First-principles data

At the DFT (r2SCAN) level, hexagonal Sn2In3AlMn6Zr (P-6m2) (spins alternating (0001) planes) shows a calculated band gap Eg of 0.00 eV.
According to hybrid DFT (HSE06), cubic Ga2Ti6O (Fm-3m) has a calculated band gap Eg of 0.40 eV.
At the HSE06+D3 level, GaS (R-3m) (+2.4% uniaxial strain along [11-20]) shows a calculated band gap Eg of 2.32 eV. In experiments on GaS (3-layer polytype, R-3m), the band gap is 2.55 eV (film, room-temperature photoluminescence).
According to hybrid DFT (HSE06), cubic IrCuCs2Br6 (Fm-3m) has a calculated band gap Eg of 1.41 eV.
According to r2SCAN-L, tetragonal Ru2BaSbP (I4mm) has a calculated band gap Eg of 0.00 eV.
At the HSE06+D3(BJ) level, triclinic SnTeS4 (P-1) (+1% biaxial strain in the (100) plane, other dimensions held) shows a calculated band gap Eg of 1.57 eV.
At the DFT (PBEsol) level, hexagonal ZrKCl3 (P63/mmc) shows a calculated band gap Eg of 0.00 eV.
At the HLE17 level, Nb2CoIrSi2 (P-4m2) shows a calculated band gap Eg of 0.48 eV.